## dicobalt germanide (Co2Ge) (P4/nmm, #129)
DFT-PBEsol results
lattice constant a: 3.491 Å
lattice constant c: 5.828 Å

## GaAlNAs (P2221, #17), (110) facet, slab thickness = 10.7 Å
DFT (LDA) results
remark: doubtful: the gap is so narrow that the bands may be crossed or inverted
calculated smallest direct gap: 0.332 eV

## Ti2ZnN (titanium zinc nitride) (P63/mmc, #194), Mo-for-Ti substitution, 1-in-16 replacement
BEEF-vdW results
density of states within about 0.4 eV of the Fermi level: 0.556 states/eV per atom

## Cs2NbCl4Br2 (I4/mmm, #139)
DFT-PBEsol results
bulk modulus: 12 GPa

## Zr2Ga (P63/mmc)
DFT (LDA) results
density of states within about 0.2 eV of the Fermi level: 0.946 states/eV per atom

## ordered Zr0.75Ti0.25Pd3 (P-3m1, #164)
rev-vdW-DF2 results
remark: doubtful: it includes the strain energy of another functional's geometry
energy of formation: -0.8 eV per atom

## In2AlAs2Sb (Cm, #8), Se-for-As substitution (site 2 of 4), 25% Se doping
DFT-HSE06 results
calculated gap between filled and empty levels: 0.000 eV

## Mg2LaAs2 (magnesium lanthanum arsenide) (P-3m1, #164)
DFT-PBEsol results
bulk modulus: 66 GPa

## RbSb (rubidium antimonide) (P21/c, #14), (010) facet, slab thickness = 7.2 Å
DFT-HSE06 results
remark: doubtful: it includes the strain energy of another functional's geometry
surface energy: 0.3 J/m²

## intermetallic Pt2Sn3 (P63/mmc, #194), Fe-for-Pt substitution, 8.33% Fe doping
DFT-r2SCAN results
spin polarisation near the Fermi level: -5.88 %
net spin moment of the cell: 2.164 μB
largest spin moment on one atom: 2.604 μB

## Ba2Ca2Cd2AsPBi2 (Cm)
DFT-PBEsol results
remark: doubtful: the gap is so narrow that the bands may be inverted
hole mass (harmonic mean over directions): 0.107 m_e

## SrZn2As2 (strontium zinc arsenide), (100) surface slab, about 8 Å thick, orientation given in the ordered crystal's axes, with phosphorus in place of the outermost arsenic
DFT-HSE06 results
calculated smallest direct gap: 0.481 eV

## AgAlS2 (P3m1), Hg substituting for Al, 1 in 9
DFT-r2SCAN results
lattice constant a: 3.560 Å
lattice constant c: 6.835 Å
mean distance from the doped site to its 6 nearest neighbours: 2.658 Å
change in volume per atom: 2.182 %

## Zr4N, (110) film, about 11 Å thick
DFT-r2SCAN results
work function: 3.1 eV

## La2AgP2O (C2/m, #12), Hg-for-Ag substitution, 1-in-6 replacement
r2SCAN+SOC results
substitution energy: 0.7 eV

## C1b NiMnSb, neutral native Sb interstitial, periodic cell with 24 atoms
DFT (LDA) results
density of states within about 0.4 eV of the Fermi level: 0.498 states/eV per atom
spin polarisation near the Fermi level: 1.78 %
net spin moment of the cell: 29.31 μB
largest spin moment on one atom: 3.752 μB

## C15 TiCo2 (Fd-3m), Be substituting for Co, 1 in 16
DFT-PBEsol results
density of states within about 0.4 eV of the Fermi level: 1.343 states/eV per atom

## Mg2Zn3S2Te3 (R3m, #160), (11-20) facet, slab thickness = 8.4 Å
DFT-r2SCAN results
calculated smallest direct gap: 2.572 eV

## intermetallic Co3Ga2Al (P4/mmm, #123), (110) facet, slab thickness = 8.0 Å
DFT-r2SCAN results
surface energy: 1.9 J/m²

## AgAlSeSO8 (Cm, #8)
DFT-PBEsol results
mean electron mass: 0.59 electron masses

## ordered AgCl0.5Br0.5 (Fmm2, #42), (110) facet, slab thickness = 8.1 Å
DFT (LDA) results
calculated smallest direct gap: 1.896 eV

## intermetallic La4AgAl (P4/mmm, #123), (110) facet, slab thickness = 10.9 Å
DFT-PBEsol results
density of states within about 0.2 eV of the Fermi level: 1.282 states/eV per atom

## Nb3VO10 (niobium vanadium oxide) (Pm, #6)
HSE06+D3 results
volume: 13 Å³ per atom

## ordered InP0.25As0.75 (Pmn21, #31), (100) facet, slab thickness = 6.4 Å
DFT-r2SCAN results
surface energy: 0.7 J/m²

## calcium difluoride (CaF2) (Fm-3m, #225)
DFT-PBEsol results
volume: 13 Å³ per atom
lab value: volume = 13.50 Å³/atom (100 K, diffraction)

## IrGaGe2 (iridium gallium germanide) (Cmcm, #63), (110) facet, slab thickness = 7.1 Å
vdW-DF3-opt2 results
density of states within about 0.2 eV of the Fermi level: 0.427 states/eV per atom

## CdSiSb2 (I-42d), (110) surface, 6.7 Å film
DFT-HSE06 results
calculated smallest direct gap: 0.524 eV

## Cd2SnBr6 (C2/m), In substituting for Cd, 1 in 8
PET-OMat-S+D3(BJ) (machine-learned potential) results
substitution energy: 0.7 eV

## intermetallic LaScAl2 (Fm-3m, #225), neutral Sc on the La site, periodic cell with 64 atoms
DFT-r2SCAN results
mean outward shift of the defect site's first shell of neighbours: -0.202 Å
largest shift of a host atom: 0.202 Å

## Sr4TiCoO8 (strontium titanium cobalt oxide) (Cmmm, #65), N-for-O substitution (next to 1 Co), 1-in-16 replacement
r2SCAN+rVV10 results
net spin moment of the cell: 3 μB
largest spin moment on one atom: 0.887 μB

## Sr2Pd2Si3Ge3 (C2, #5)
PET-MAD-S 1.6 (machine-learned potential) results
bulk modulus: 80 GPa

## YNbIr2Sb2 (yttrium niobium iridium antimonide) (Pmn21, #31), (100) facet, slab thickness = 8.9 Å
DFT-HSE06 results
remark: doubtful: it includes the strain energy of another functional's geometry
surface energy: 1.7 J/m²